Simulation summary

## Na2S [P63/mmc]
PBE results
average volume per atom: 21 Å^3/atom
observed: Na2S (Fm-3m): volume 23.39 Å³/atom (diffraction)

## NaSnHBr$_2$ [P4/mmm]
PBE results
average volume per atom: 28 Å^3/atom

## GeSi$_7$ [Pm], uniaxial strain ε = -1.2% along [001]
Tersoff (force field) results
average volume per atom: 20 Å^3/atom

## InBNAs [R3m]
PBEsol results
average volume per atom: 15 Å^3/atom

## Sn$_2$GeSiO$_8$ [R3m]
r²SCAN results
average volume per atom: 23 Å^3/atom

## orthorhombic dibarium silicate [Pnma], external pressure of 6 GPa
r2SCAN+D3(BJ) results
average volume per atom: 15 Å^3/atom
observed: Ba2SiO4 (Pnma) at ambient pressure: volume 15.84 Å³/atom (diffraction)

## Pb2ZrSnO6 [P4/mmm], at 4 GPa
r²SCAN results
average volume per atom: 14 Å^3/atom

## MgZnO$_2$ [P3m1]
PBE+D3 results
average volume per atom: 12 Å^3/atom

## PtCo7Ge7Si [Cm], -1% biaxial strain in the (010) plane
r2SCAN+rVV10 results
average volume per atom: 13 Å^3/atom

## gupeiite (triiron silicide)
r²SCAN results
remark: doubtful
average volume per atom: 11 Å^3/atom
observed: volume 11.34 Å³/atom (diffraction)

## Ba$_2$TiZrO$_6$ [P4/mmm], uniaxial strain ε = -1% along [100]
PET-OMAD-S (machine-learned potential) results
average volume per atom: 14 Å^3/atom

## tetragonal SrZrO3 [I4/mcm], -3% uniaxial strain along [110]
PBE results
average volume per atom: 14 Å^3/atom
observed: unstrained SrZrO3 (Pnma): volume 13.79 Å³/atom (diffraction)